Computed values

## MgMn3SeSTe2 (Pm)
MACE-MPA-0 (machine-learned potential) results
remark: not the ground state; without LO-TO splitting
maximum zone-center phonon frequency (no LO-TO splitting): 292 cm-1

## TaNbWMo3 (Pm, no. 6), in the TaNbWRu3 lattice
BLYP results
calculated band gap: 0.00 eV

## CdHgSe2 (I-42d, no. 122)
r²SCAN results
calculated density: 6.698 g/cc
average nearest-neighbor distance ⟨dNN⟩: 2.661 Å
lattice parameter along the a axis: 6.154 Å
c-axis length: 12.33 Å
average Se-site bond length (4 nearest neighbors): 2.667 Å

## Lu2NbPO8 (P-42m, no. 111)
MACE-MPA-0+D3(BJ) (machine-learned potential) results
Debye temperature ΘD from the average sound velocity: 330.9 K

## Ga3ScO6 (R-3, no. 148)
r²SCAN results
static dielectric constant ε0: 46.4

## TaTi2Ru3 (P4/mmm, no. 123)
r²SCAN results
mean atomic volume: 14.8 Å^3/atom

## ScAl5N6 (P3m1, no. 156), (0001) plane strained biaxially by -3%
LAK results
calculated band gap: 3.46 eV

## SrAl2S4 (I422)
GGA-PBEsol results
effective mass of electrons: 0.46 m₀

## Ca8CoPt (Fm-3m, no. 225)
r²SCAN+rVV10 results
mean atomic volume: 34.5 Å^3/atom

## BeCdSn2P4 (I-4)
PET-OMAD-S (machine-learned potential) results
remark: without LO-TO splitting
maximum zone-center phonon frequency (no LO-TO splitting): 541 cm-1

## Ag3Mg2BiO6 (C2/m, no. 12)
optB86b-vdW results
mean atomic volume: 13.7 Å^3/atom

## LaCoP (I41md, no. 109), (001) plane strained biaxially by -0.8%
r²SCAN results
remark: without LO-TO splitting
maximum zone-center phonon frequency (no LO-TO splitting): 308 cm-1

## CuCdAlS3 (Cm)
MACE-MPA-0 (machine-learned potential) results
mean atomic volume: 21.1 Å^3/atom

## MnFe2Al3 (P4/mmm)
SOGGA results
formation energy: -0.32 eV atom⁻¹

## tetragonal yttrium dicarbide (I4/mmm, no. 139), +2% biaxial strain parallel to (001), zero out-of-plane strain
GGA-PBEsol results
remark: without LO-TO splitting
maximum zone-center phonon frequency (no LO-TO splitting): 1651 cm-1

## B27 titanium monosilicide, (001) plane strained biaxially by -0.5%
MACE-MPA-0 (machine-learned potential) results
mean atomic volume: 14.6 Å^3/atom

## GaSb3Se4Te2 (R3m, no. 160), +1.6% biaxial strain parallel to (0001), zero out-of-plane strain
rVV10 results
remark: without LO-TO splitting
maximum zone-center phonon frequency (no LO-TO splitting): 178 cm-1

## AuGaTe2 (P1, no. 1)
r²SCAN+D3(BJ) results
mean atomic volume: 29.4 Å^3/atom

## In3GaAlAs5 (Imm2)
GGA-PBEsol results
remark: without LO-TO splitting
maximum zone-center phonon frequency (no LO-TO splitting): 348 cm-1

## Ba2Y2Ag2SeS5 (Cm)
DD-RSH-CAM results
calculated direct gap Eg,dir: 2.495 eV

## PbBiO2F (P21/m, no. 11), -1.5% [001] uniaxial strain
GGA-PBEsol results
softest optical mode frequency at q = 0 (negative if unstable): 58.00 cm-1
average ε∞: 5.097
direction-averaged n(0): 2.258

## MnP-type PdSi (Pnma), -3% biaxial strain in the (001) plane
GGA-PBEsol results
softest optical mode frequency at q = 0 (negative if unstable): 105.5 cm-1

## delafossite copper gallium oxide (R-3m, no. 166), (10-10) plane strained biaxially by +0.5%
PET-OMat-S+D3(BJ) (machine-learned potential) results
mean atomic volume: 11.2 Å^3/atom
observed: unstrained CuGaO2 (R-3m): volume = 11.32 Å³/atom (diffraction)

## WCo3Al2 (P4/mmm), -1.5% biaxial strain in the (001) plane
r²SCAN results
mean atomic volume: 11.5 Å^3/atom